DFT results

Compound & Symmetry & System & experimental value & Functional & Remark & Computed band gap [eV] \\
\hline
InAgI4 & P2/m, #10 & free-standing 2D crystal, 3-layer-thick film & - & PBEsol & - & 0.5 \\
3R-MoSe2 & - & free-standing 2D crystal, 3-layer-thick film & MoSe2 (R3m): optical gap = 1.54 eV (nanostructure, 1 layer, photoluminescence) & PBE+D3(BJ) & - & 0.9 \\
C(1 1 0) slab & Fd-3m, #227 & 5.0-Å-thick slab passivated with hydrogen & bulk C (diamond, Fd-3m): band gap = 5.48 eV (CVD) & HSE06@PBE & - & 3.2 \\
double perovskite WMgBa2O6 & Fm-3m, #225 & - & - & HSE06@PBE & - & 4.6 \\
ordered Sn0.5Ge0.5O2(0 1 0) slab & Cmmm, #65 & 13.1 Å thin film & - & PBE+D3 & - & 1.0 \\
alpha-ZrSi & Pnma & (010) surface, 5.7 Å film & bulk ZrSi (B27, Pnma): band gap = 0 eV (metallic, no gap) & LDA & - & 0.0 \\
ordered GaSe0.5S0.5 & P-3m1, #164 & free-standing 2D crystal, 4-layer-thick film & - & HSE06@PBE & - & 2.2 \\
ordered Sn0.5Ge0.5Se & Pmc2_1, #26 & free-standing 2D crystal, 2-layer-thick film & - & HSE06@PBE & - & 1.3 \\
beta-InSe & P63/mmc & sheet, 1 layer & bulk InSe (P63/mmc): band gap = 1.28 eV & HSE06 & - & 2.4 \\
Al4Cu2NiRu & Cmmm, #65 & - & - & WC & - & 0.0 \\
V2Mo2Se3Te5 & Pm, #6 & - & - & RPBE & - & 0.0 \\
4H-ZnS & P63mc & (11-20) surface, 9.6 Å film & bulk ZnS (4H, P63mc): band gap = 3.85 eV & PBE & - & 2.5 \\
Nb(1 1 1) slab & - & 5.7 Å thin film & bulk Nb (Im-3m): band gap = 0 eV (a metal, no gap) & optB88-vdW & - & 0.0 \\
rock salt HfN(0 0 1) slab & - & 9.1 Å thin film & bulk HfN (Fm-3m): band gap = 0 eV (a metal, no gap) & PBE & - & 0.0 \\
rutile (TiO2) & - & (0 0 1) slab, 4.5 Å thin film & bulk TiO2 (rutile, P42/mnm): band gap = 3.0 eV & vdW-DF & - & 1.3 \\
Al2AsSb & R3m & - & - & revTPSS & - & 0.8 \\
wurtzite HgS(10-10) slab & - & 14.7 Å thin film & bulk HgS (P3221): band gap = 2.0 eV & HSE06 & - & 1.0 \\
ordered Sn0.5Si0.5O2 & Cmmm, #65 & - & - & HSE06@PBE & - & 3.7 \\
tetragonal GeS2 & I-42d & (110) surface, 7.9 Å film & bulk GeS2 (amorphous): optical gap = 3.07 eV (298 K, Tauc gap) & HSE06@PBE & - & 3.0 \\
IrTaTe4 & Pmn2_1, #31 & free-standing 2D crystal, 1 layer thick & - & PBE & - & 0.0 \\
AlGaO3(11-20) slab & R3c, #161 & 7.3 Å thin film & AlGaO3 (alloy, R-3c): band gap = 6.45 eV (film, XPS energy-loss onset) & LDA & - & 2.4 \\
SnMgCS & R3m, #160 & - & - & PBEsol & - & 0.0 \\
W2ZrHf2N5 & Imm2, #44 & - & - & PBEsol & - & 0.0 \\
thortveitite-type Mg2As2O7(1 1 0) slab & C2/m, #12 & 5.2 Å thin film & - & HSE06@PBE & - & 5.0 \\
GaAl3Y2N6 & P1, #1 & - & - & PBEsol & - & 2.2 \\
ordered ZnS0.4Te0.6(11-20) slab & R3m, #160 & 8.2 Å thin film & - & r2SCAN & - & 2.3 \\
ilmenite NbLiO3(10-11) slab & - & 13.0 Å thin film & bulk NbLiO3 (ferroelectric, R3c): optical gap = 3.78 eV (direct, optical absorption) & HSE06@PBE & - & 5.6 \\
Fe(0 0 1) slab & Fm-3m, #225 & 9.1 Å thin film & bulk Fe (Im-3m): band gap = 0 eV (a metal, no gap) & PBEsol & doubtful & 0.0 \\
MoSeTe & R3m, #160 & - & - & LDA & - & 0.6 \\
Cs2K2Ag2SbBi & Pm, #6 & - & - & HSE06 & - & 1.4 \\
KNO3 & R3m & (11-20) surface, 5.5 Å film & - & PBE0@PBE & - & 6.3 \\
zinc blende CdSe(1 1 0) slab & F-43m, #216 & 8.8 Å thin film & bulk CdSe (zincblende, F-43m): band gap = 1.7 eV (300 K) & HSE06@PBE & - & 2.1 \\